DFT results

GGA-PBE run on monoclinic BaCO3 (C2/m), (100) facet, 10.1 Å thick film finished: VBM depth below vacuum = 5.22 eV
GGA-PBEsol run on triclinic Rb2Au2IBr5 (P1) finished: volume per atom = 33.5 Å3/atom
WC run on VO2, (100)-oriented film, thickness ≈ 11 Å, Se substituted for the outermost O finished: workfunction = 5.31 eV
GGA-PBEsol run on monoclinic LaLu2YO6 (Pm) finished: average electron effective mass = 0.60 m_0
r²SCAN run on RuIr (R-3m), (11-20) surface, 6.7 Å film finished: workfunction = 4.45 eV
GGA-PBE run on monoclinic WSSe (Cm), freestanding sheet, layer count 2 (remark: doubtful) finished: VBM depth below vacuum = 5.06 eV
SCAN run on C14 ZrAl2, neutral carbon interstitial defect, supercell of 36 atoms, under aluminum-rich conditions (remark: doubtful: it includes the strain energy of another functional's geometry) finished: formation energy E_f = 1.68 eV
GGA-PBEsol run on trigonal InY2AlN4 (P3m1), (11-20) facet, 9.0 Å thick film finished: surface energy γ = 1.02 J/m^2
r²SCAN run on Zn12SeSTe10 (P1) finished: average electron effective mass = 0.12 m_0
GGA-PBE run on Cs2NaFeF6 (Fm-3m) finished: net spin moment = 0.50 μ_B/atom
DFT-LDA run on tetragonal InGaY2N4 (P-42m), neutral vacancy on the indium sublattice, cell size N_atoms = 32 finished: net spin magnetic moment per cell = 3 Bohr magnetons, maximum site-projected spin moment = 0.597 Bohr magnetons
PBE+D3(BJ) run on monoclinic Si3GeC2O4 (C2), freestanding sheet, layer number N = 1 (remark: doubtful) finished: VBM depth below vacuum = 6.81 eV
r2SCAN+SOC run on W2Mo (P-3m1) finished: electronic density of states near the Fermi level (within about 0.4 eV) = 0.455 states/eV per atom
HSE run on tetragonal ZnSnSb2 (I-42d), (110) facet, 4.4 Å thick film finished: computed band gap Eg = 1.04 eV; vs experiment: bulk ZnSnSb2 (I-42d): band gap 0.4 eV
HSE06@PBE run on monoclinic Bi3SbTe6 (Cm), freestanding sheet, layer count 2 finished: computed lowest direct band-gap energy E_dir = 0.801 eV
PBE+D3(BJ) run on Pb3SnI8 (P2/m), sheet, 2 layers finished: mean nearest-neighbor separation = 3.221 Å, thickness excluding van der Waals radii = 10.90 Å, average layer-to-layer distance = 7.069 Å
GGA-PBEsol run on orthorhombic TaW (Cmm2), (010) facet, 4.6 Å thick film finished: mean nearest-neighbor separation = 2.652 Å, distance between the top and bottom atomic planes of the slab = 2.294 Å, min. internuclear distance = 2.546 Å
GGA-PBE run on tetragonal HfZr2SiO8 (I-4), neutral vacancy on the oxygen sublattice (3-fold site), cell size N_atoms = 24 finished: computed largest eigenvalue gap in the neighborhood of the Fermi level = 2.300 eV, computed E_LUMO − E_HOMO = 1.246 eV
revPBE run on Sc2MnS3 (Immm) (remark: not the ground state) finished: electronic density of states near the Fermi level (within about 0.4 eV) = 0.499 states/eV per atom, spin polarization near EF = -19.88 %, maximum site-projected spin moment = 3.854 Bohr magnetons
r²SCAN run on monoclinic Pt3IrSi4 (Cm) finished: lattice constant a = 11.04 Å, cell parameter along the b axis = 7.180 Å, unit-cell edge length c = 5.989 Å, crystal density = 12.46 g/cm³, mean nearest-neighbor separation = 2.409 Å, cell angle beta (conventional cell) = 90.02 deg
GGA-PBE run on tetragonal TaWMo (I4mm), (100) facet, 4.8 Å thick film finished: electronic density of states near the Fermi level (within about 0.2 eV) = 1.153 states/eV per atom
GGA-PBE run on CsCl-type KCl, (110) facet, 13.6 Å thick film finished: EA = 1.33 eV; vs experiment: KCl (Fm-3m): electron affinity 0.6 eV (published photoelectric threshold minus luminescence-excitation gap)
GGA-PBE run on Ge3STe2 (Cm), (010) surface, 8.1 Å film finished: VBM depth below vacuum = 4.74 eV
PW91 run on cubic ZnO (F-43m), neutral lithium interstitial defect, cell size N_atoms = 32 finished: computed largest eigenvalue gap in the neighborhood of the Fermi level = 0.805 eV, computed E_LUMO − E_HOMO = 0.000 eV; vs experiment: undoped ZnO (zinc blende, F-43m): band gap 3.27 eV